Simulation summary

Within DFT (LDA), a sheet of SnZnSSe (P3m1) (1 layer) is found to have a calculated smallest direct gap of 1.996 eV.

Within DFT-HSE06, the (001) surface of BeTlBr3 (C2/m) (10.8 Å film) is found to have a calculated smallest direct gap of 4.875 eV.

InGaAlP₃(010) (Cc) (film thickness 11.9 Å) was studied in HISS, where its calculated smallest direct gap equals 2.689 eV.

lanthanum scandium oxide(001) (P2₁/m) (film thickness 6.4 Å) was studied in r2SCAN+rVV10, where its calculated smallest direct gap equals 3.770 eV. When bulk LaScO3 (Pnma) is measured, the band gap is 6.0 eV (onset of optical conductivity).

Within DFT-HSE06, SrPb₂F₆(001) (Immm) (film thickness 18.6 Å) is found to have a calculated smallest direct gap of 5.927 eV.

Within PBEsol+D3(BJ), Rb₄SSe(112̄0) (R3̄m) (film thickness 5.5 Å) is found to have a calculated smallest direct gap of 1.652 eV.

Within DFT-HSE06, magnesium carbodiimide(110) (I4̄2d) (film thickness 15.8 Å) (remark: doubtful: the cells may differ in a second way, such as a distortion that only some of them made, so their differences needn't come from the stated change) is found to have a calculated smallest direct gap of 5.377 eV.

LiBaBi(112̄0) (P6₃/mmc) (film thickness 12.4 Å) was studied in DFT-HSE06, where its calculated smallest direct gap equals 0.758 eV.

Within GLLB-SC, Zr₃S₂Se₄ (C2/m) is found to have a calculated smallest direct gap of 1.266 eV.

Within LAK, GaAl₄P₄As (Cm) is found to have a calculated smallest direct gap of 2.598 eV.

In₃Al₂P₄As(100) (Imm2) (film thickness 8.1 Å) was studied in HSE12, where its calculated smallest direct gap equals 2.568 eV.

Pb₄CdS₃Se₂(112̄0) (R3m) (film thickness 8.3 Å) was studied in HISS, where its calculated smallest direct gap equals 2.509 eV.

NaCuC₂(110) (P4/mmm) (film thickness 13.1 Å) was studied in DFT-r2SCAN, where its calculated smallest direct gap equals 1.259 eV.

The (010) surface of Ga3AlAs2Sb2 (Cm) (4.2 Å film) was studied in DFT-HSE06, where its calculated smallest direct gap equals 2.228 eV.

In₆P₅As(100) (C2) (film thickness 6.3 Å) was studied in HISS, where its calculated smallest direct gap equals 1.345 eV.

Within DFT-HSE06, Na₆AsBi(112̄0) (P6̄m2) (film thickness 7.9 Å) is found to have a calculated smallest direct gap of 0.245 eV.

Within DFT-r2SCAN, Cd₅S₃Se₂ (Cm) is found to have a calculated smallest direct gap of 1.254 eV.

Within DFT-HSE06, a (100) slab of Cs₃Rb₂I₅ (roughly 8 Å in thickness, a {211} face of the cubic parent, outermost cesium substituted with thallium) is found to have a calculated smallest direct gap of 2.995 eV.

Within HSE06+D3(BJ), a 2D slab of HfTiPt₂Se₈ (C2) (2 layers thick) is found to have a calculated smallest direct gap of 1.382 eV.

The (001) surface of KInGe2O6 (C2/c) (10.9 Å film) was studied in DFT-HSE06, where its calculated smallest direct gap equals 3.048 eV.

Cd₂HgS₂Te(100) (I4̄m2) (film thickness 6.5 Å) was studied in sX-LDA, where its calculated smallest direct gap equals 1.316 eV.

Al₂PAs(112̄0) (R3̄m) (film thickness 7.2 Å) was studied in DFT-HSE06, where its calculated smallest direct gap equals 0.867 eV.

Mg₂Cd₃STe₄(100) (Imm2) (film thickness 6.7 Å) was studied in DFT-HSE06, where its calculated smallest direct gap equals 2.760 eV.

Within BEEF-vdW, the (110) surface of SnSi3C2Ge2 (Fmm2) (12.3 Å film) is found to have a calculated smallest direct gap of 0.351 eV.

Within rev-vdW-DF2, a 2D slab of BaSbSe₂F (P2₁/c) (2 layers thick) is found to have a calculated smallest direct gap of 1.268 eV.

The (001) surface of In2HfO5 (Cmcm) (5.4 Å film) was studied in DFT-HSE06, where its calculated smallest direct gap equals 2.882 eV.

SrLaCuSe₃(010) (P2₁/m) (film thickness 4.1 Å) was studied in HISS+SOC, where its calculated smallest direct gap equals 3.173 eV.

Cd₂Zn₃S₂Te₃(112̄0) (R3m) (film thickness 8.4 Å) was studied in DFT-HSE06, where its calculated smallest direct gap equals 2.395 eV.

Within DFT (LDA), the (11-20) surface of SrIn2N2 (P63/mmc) (3.5 Å film) is found to have a calculated smallest direct gap of 0.754 eV.

Within DFT-HSE06, Ga₃Al₂N₂P₃(100) (I4̄m2) (film thickness 7.2 Å) (remark: doubtful: the cells may differ in a second way, such as a distortion that only some of them made, so their differences needn't come from the stated change) is found to have a calculated smallest direct gap of 1.332 eV.

NaBC(112̄0) (P6₃/mmc) (film thickness 5.6 Å) was studied in optB88-vdW, where its calculated smallest direct gap equals 1.066 eV.

Within DFT-HSE06, ZnSnBi₂(110) (I4̄2d) (film thickness 4.6 Å) is found to have a calculated smallest direct gap of 1.033 eV.